crystal	symmetry	case	method	result	experiment
YScGe	P4/nmm, No. 129	-	PET-OMat-S (machine-learned potential)	V/N 23.4 A^3/atom	-
Sc3CoAl3Ge2	P-62m, No. 189	+1.5% biaxial strain in (10-10), no Poisson relaxation	SevenNet-l3i5 (machine-learned potential)	lowest zone-centre optic mode frequency (negative when imaginary) 114.7 cm⁻¹	-
β-HgS	F-43m	-	r2SCAN	V/N 26.0 A^3/atom	volume = 25.05 Å³/atom (diffraction)
AcHgO6I	P312, No. 149	biaxially strained by +3% in the (0001) plane	r²SCAN+D3(BJ)	V/N 15.9 A^3/atom	-